Calculated properties

According to GGA-PBE, ordered Zr0.25Hf0.75O2 (Cmmm) has a density of 8.091 g/cm^3, an average nearest-neighbor distance ⟨d_NN⟩ of 2.106 Å, a unit-cell edge length a of 6.906 Å, a b of 6.913 Å, a c-axis lattice parameter of 6.489 Å and a mean distance between the hafnium site and the 6 closest atoms of 2.107 Å. According to GFN1-xTB (tight binding), ordered W0.5Mo0.5Se2 (Pmma) (+2% biaxial strain in the (100) plane) has a total energy per atom referenced to zero strain of 8.300 meV atom⁻¹ and an average in-plane stress (tensile positive) of 3.315 GPa. According to GGA-PBE, ordered Ba0.5Sr0.5HfO3 (P4/mmm) (remark: doubtful) has a hole effective mass (harmonic mean over directions) of 1.271 m_e. According to PET-MAD-S 1.6 (machine-learned potential), ScKO2 (R-3m) (-3% uniaxial strain along [1-100]) has a mean atomic volume of 13 Å³/atom. At the GGA-PBEsol level, ordered Mg0.5Zn0.5O (P3m1) (at 4 GPa) shows a calculated minimum direct band gap of 1.764 eV. Experiment gives Mg0.5Zn0.5O (alloy, P63mc) a band gap of 4.5 eV (film). According to r²SCAN, wurtzite BP (P63mc) (at 5 GPa) has a mean atomic volume of 11 Å³/atom. As measured, BP (F-43m) at ambient pressure has a volume of 11.77 Å³/atom (diffraction). According to revPBE, Ti3TaCo8 (R3m) (remark: doubtful: it includes the strain energy of another functional's geometry) has an E_f of -0.2 eV per atom. At the r²SCAN level, NbHf5N6 (P-3m1) shows a mean atomic volume of 11 Å³/atom. At the DFT-LDA level, ordered Sn0.25Ge0.75S (Pm) (on the lattice of SnGe3Se4) shows a conduction-band effective mass of 0.33 m_e. According to GGA-PBE, ordered NaTa0.5Nb0.5O3 (R3) has a mean atomic volume of 13 Å³/atom. At the mBJ level, ordered PbHf0.5Ti0.5O3 (P4/mmm) (at 6 GPa) (remark: doubtful) shows a conduction-band effective mass of 0.95 m_e. According to HSE06@PBE, delta-CsPbI3 (Pnma) (remark: doubtful: the k-points may have missed a band edge, or a crossing of bands) has a calculated band-gap energy of 3.1 eV. According to DFT-LDA, Ru2Ge3 (P-4c2) has a calculated band-gap energy of 0.3 eV. In the lab, it shows a band gap of 0.34 eV (high-temperature, thermal gap). At the DFT-LDA level, AlYB2N4 (P-6m2) shows a D(E) averaged from about 0.2 eV below to about 0.2 eV above E_F of 0.244 states/eV per atom. At the GGA-PBE level, ordered Ga0.6Al0.4N (I-4m2) (+1% uniaxial strain along [001]) shows an average transverse strain of -0.338 %. At the WC level, half-Heusler NiHfSi shows a conduction-band effective mass of 0.61 m_e.